Within HSE06, Pt3Ir (Pm-3m, no. 221) (lattice fixed to that of IrRh3) is found to have a calculated bandgap energy of 0.00 eV.

Within HSE06, CuBa2S3 (Immm, no. 71) is found to have a calculated bandgap energy of 0.00 eV.

Within r2SCAN, SnIn (P-6m2, no. 187) is found to have a calculated bandgap energy of 0.00 eV. When SnIn (phase not stated) is measured, the band gap is 0 eV (a metal, no gap).

Cd3PbSe3Te (Pmm2, no. 25) (+3% (010) biaxial strain, out-of-plane dimension fixed) was studied in PBEsol, where its calculated bandgap energy equals 1.13 eV.

fluorite-type SrCl2 (Fm-3m, no. 225) was studied in HSE06, where its calculated bandgap energy equals 6.47 eV. Experimentally, it has a band gap of 7.5 eV (Cl K and L2).

AlGaB2Sb4 (Cm, no. 8) was studied in HSE06, where its calculated bandgap energy equals 0.62 eV.

Ba2N2Br (C2/c) (-2.4% uniaxial strain along [100], other dimensions held) was studied in r2SCAN, where its calculated bandgap energy equals 0.00 eV.

Within HSE06, K6Fr2Te3Se (Fmm2, no. 42) is found to have a calculated bandgap energy of 2.38 eV.

Within PBEsol, Ba2HfSe4 (I4/mmm) is found to have a calculated bandgap energy of 0.36 eV.

GaNiV4 (Cmmm, no. 65) (lattice fixed to that of V4AuGa) was studied in r2SCAN, where its calculated bandgap energy equals 0.00 eV.

Ca2RbCl5 (Immm, no. 71) (under 6 GPa) was studied in HSE06, where its calculated bandgap energy equals 5.88 eV.

Within LDA, CsLi2TeBr (I4mm) is found to have a calculated bandgap energy of 2.53 eV.

chalcopyrite SnZnP2 (+0.8% equibiaxial strain in (100)) was studied in r2SCAN, where its calculated bandgap energy equals 1.15 eV. When unstrained SnZnP2 (chalcopyrite, I-42d) is measured, the band gap is 1.45 eV.

RhIrCuW (F222, no. 22) was studied in LDA, where its calculated bandgap energy equals 0.00 eV.

Within PBEsol, Ca4PCl5 (C2/m, no. 12) (lattice fixed to that of Ca4PBr5) is found to have a calculated bandgap energy of 2.04 eV.

MnSrCs2Br6 (Fm-3m, no. 225) was studied in HSE06, where its calculated bandgap energy equals 4.78 eV.

ordered Mg0.5Zn0.5 (Cmmm, no. 65) was studied in HSE06, where its calculated bandgap energy equals 0.00 eV. In experiments on Mg0.5Zn0.5 (phase not stated), the band gap is 0 eV (metallic, no gap).

Within HSE03, LiBaAs (P4/nmm) is found to have a calculated bandgap energy of 0.67 eV.

Zn2PtRhTi2 (P-6m2, no. 187) was studied in OFR2, where its calculated bandgap energy equals 0.00 eV.

Within M08-SO, GaAuTe2 (P1, no. 1) (+0.5% equibiaxial strain in (001)) is found to have a calculated bandgap energy of 2.58 eV.

Within r2SCAN, V2Ta3CN4 (P-6m2, no. 187) is found to have a calculated bandgap energy of 0.00 eV.

ordered Mg0.6Zn0.4 (Immm, no. 71) was studied in rMS-RPBEl, where its calculated bandgap energy equals 0.00 eV.

Within sX-LDA, RbCs2Cl3 (P-3m1, no. 164) is found to have a calculated bandgap energy of 5.48 eV.

Within PBEsol, ordered MgSe0.25Te0.75 (R3m, no. 160) (lattice fixed to that of Mg4STe3) is found to have a calculated bandgap energy of 1.96 eV.